First-principles data

## Ga2CoTi8 (Immm)
r²SCAN results
states at the Fermi level: 0.59 per eV per atom

## Zn3AuY (Cmcm)
r²SCAN results
states at the Fermi level: 0.43 per eV per atom

## Cr2CdSeS3 (Imm2)
r²SCAN results
effective density of valence states at 300 K: 2.4e+20 per cm³
distance to the next valence band of its spin: 0.00 eV
distance to the valence top of the other spin: 0.06 eV

## GaRuPuH2 (Cmcm)
r²SCAN results
plasma frequency: 3.13 eV
rms Fermi velocity: 3.06 ×10⁵ m/s
resistivity times mean free path: 18.7 ×10⁻¹⁶ Ω m²
lowest plasma frequency: 0.97 eV
highest plasma frequency: 4.80 eV
resistivity times mean free path along best axis: 8.74 ×10⁻¹⁶ Ω m²

## Pt3PdCaB (P6/mmm)
r²SCAN results
volume: 16.2 Å³/atom

## Sc4Ge2N (I4/mmm)
r²SCAN results
unscreened plasma energy of free electrons: 2.37 eV
lowest plasmon: 15.06 eV
sunlight absorbed by an opaque piece: 55 %
daylight through a 10 nm film: 29 %
width of hyperbolic range: 0.00 eV
mean interband ε2 from 800 to 2500 nm: 18

## Ce3Si6N11 (P4bm)
r²SCAN results
net magnetic moment: 0.15 μB/atom

## GaNi4Y4 (C2/m)
r²SCAN results
remark: metallic, and in good metals electrons carry most of the heat
bulk over shear modulus: 3.97
longitudinal sound speed: 4.34 km/s
transverse sound speed: 1.88 km/s
mean sound speed: 2.13 km/s
Debye temperature: 237 K
minimum lattice thermal conductivity: 0.63 W/(m K)

## GaMn3V2 (Cmmm)
r²SCAN results
elastic constant (C11): 217 GPa
elastic constant (C12): 10.7 GPa
elastic constant (C13): 56.0 GPa
elastic constant (C22): 220 GPa
elastic constant (C23): 67.6 GPa
elastic constant (C33): 155 GPa

## CdMgSeS (R3m)
r2SCAN+rVV10 shifted to the HSE06 gap results
refractive index at 589 nm (across c): 2.38
refractive index at 589 nm (along c): 2.34

## VSn2KCl8 (P-1)
r2SCAN+U+rVV10 results
site moments (V): 1.74 μB

## Ho2GeI2 (R-3m)
r2SCAN+rVV10 shifted to the HSE06 gap results
refractive index at long wavelengths: 3.36
electronic permittivity: 11.3
refractive index at 589 nm: 2.86
birefringence at long wavelengths: 0.826
birefringence at 589 nm: 0.467
onset of direct absorption at 1 per μm: 0.95 eV

## AlMgLiH6 (P4_2nm)
r2SCAN shifted to the HSE06 gap results
onset of direct absorption at 1 per μm: 5.44 eV
calculated onset above band gap: 0.68 eV
onset of direct absorption at 10 per μm: 5.70 eV
direct absorption at 589 nm: 0.00 per μm
efficiency of an ideal solar cell 0.5 μm thick by direct absorption: 0.0 %

## α-CoV2O6 (C2/m)
r2SCAN+U results
net magnetic moment: 0.00 μB/atom
experiment: saturation moment per atom 0.5 μB (powder, in a saturating field, 2 K, SQUID-VSM)

## InScAg2Se4 (I-4)
r2SCAN+rVV10 results
electrons per atom (filled shells, Ag 4d): 9.8
band centre from the valence band top (filled shells, Ag 4d): -2.84 eV
electrons per atom (filled shells, Sc 3d): 1.6
electrons per atom (filled shells, In 5s): 1.0
band centre from the valence band top (filled shells, In 5s): -6.15 eV
electrons per atom (filled shells, In 5p): 1.6

## RbSbOSe (Cc)
r2SCAN+rVV10 results
mean electron effective mass: 0.78 m_e

## Ru2NiCoLa8 (P2/m)
r²SCAN results
plasma frequency: 2.46 eV
rms Fermi velocity: 3.20 ×10⁵ m/s
resistivity times mean free path: 28.1 ×10⁻¹⁶ Ω m²
lowest plasma frequency: 2.19 eV
highest plasma frequency: 2.76 eV
resistivity times mean free path along best axis: 23.3 ×10⁻¹⁶ Ω m²

## Pd2Ni2TiZrHfAs4 (Pm)
r²SCAN results
nearest neighbours (Ni–As): 2.35 Å
nearest neighbours (Pd–As): 2.49 Å
nearest neighbours (Ti–As): 2.56 Å
nearest neighbours (Zr–As): 2.74 Å
nearest neighbours (Hf–As): 2.75 Å

## K2IBr (R-3m)
r2SCAN shifted to the HSE06 gap+SOC results
refractive index at long wavelengths: 1.68
electronic permittivity: 2.81
refractive index at 589 nm: 1.71
birefringence at long wavelengths: 0.003
birefringence at 589 nm: 0.003
Abbe number: 30

## Y2In3Sn (Pmm2)
r²SCAN results
permittivity at 633 nm (ε1): -9.4
permittivity at 633 nm (ε2): 26

## HfRb2Br4Cl2 (C2/m)
r2SCAN+rVV10 shifted to the HSE06 gap results
refractive index at long wavelengths: 1.84
electronic permittivity: 3.38
refractive index at 589 nm: 1.88
birefringence at long wavelengths: 0.040
birefringence at 589 nm: 0.048
Abbe number: 25

## Ru5Ta4Ge (P4/mmm)
r²SCAN results
resistivity times mean free path along worst axis: 28.2 ×10⁻¹⁶ Ω m²

## CuTlPS3 (P2_1/c)
r²SCAN results
electrons per atom (filled shells, S 3p): 4.6
band centre from the valence band top (filled shells, S 3p): -2.87 eV

## ZnK2GeF6 (R-3)
r²SCAN results
volume: 14.9 Å³/atom